DFT (PBE) run on Heusler Ni2MnSb [Fm-3m], lithium-for-nickel substitution, with 6.25% lithium finished: DOS near EF (about ±0.4 eV) = 0.554 states/eV per atom, spin polarization near the Fermi level = -11.64 %, net spin magnetic moment per cell = 31.71 μ_B, largest on-site spin moment = 3.618 μ_B
DFT (PBE) run on intermetallic Ni3AgIn8 [P422] finished: DOS near EF (about ±0.4 eV) = 0.502 states/eV per atom, energy relative to the composition-weighted average of AgIn2 and NiIn2 in their I4/mcm forms = 20.52 meV/atom
DFT (PBEsol) run on α-MoO3 [Pnma], sheet, 2 layers finished: theoretical direct band gap = 2.467 eV; vs measured: MoO3 (orthorhombic alpha-MoO3, Pnma): smallest direct gap 3.2 eV (nanostructure, diffuse reflectance spectroscopy)
r2SCAN meta-GGA run on mercury zinc selenide (HgZnSe2) [R3m], (11-20)-oriented surface, thickness t = 8.3 Å finished: EA = 4.41 eV
DFT (PBEsol) run on polar corundum GaFeO3 (remark: not the ground state; doubtful) finished: formation enthalpy = -1.51 eV/atom
DFT (PBE) run on niobium vanadium nitride (Nb3VN4) [P-6m2], (11-20)-oriented surface, thickness t = 7.3 Å (remark: doubtful: it includes the strain energy of another functional's geometry) finished: surface energy per unit area = 2.63 J m-2
HSE06@PBE run on SnSi7C8 [Cm], neutral vacant carbon site (site 5 of 8), 32-atom supercell finished: theoretical maximum bandgap in the neighbourhood of the Fermi energy = 0.879 eV, theoretical E_LUMO − E_HOMO = 0.353 eV
DFT (PBE) run on Hf6ZrTiC2N6 [Pm], neutral carbon on the nitrogen site (site 1 of 6), 32-atom supercell finished: DOS near EF (about ±0.4 eV) = 0.300 states/eV per atom
DFT (PBEsol) run on GeSi2O6 [C2], neutral Si-on-Ge antisite, 36-atom cell finished: average outward breathing displacement of the defect's nearest neighbours = -0.118 angstrom, max. displacement of host atoms = 0.142 angstrom
PET-OMat-S (machine-learned potential) run on scheelite zirconium orthogermanate(001) surface, thickness t = 5.3 Å finished: surface energy per unit area = 0.82 J m-2
PBE+D3(BJ) run on SbInSeTe2 [R3m], sheet, 1 layer (remark: doubtful) finished: ionization potential (IP) = 4.78 eV
PBE+D3(BJ) run on arsenious oxide [P2_1/c] finished: average spacing between adjacent layers = 4.413 angstrom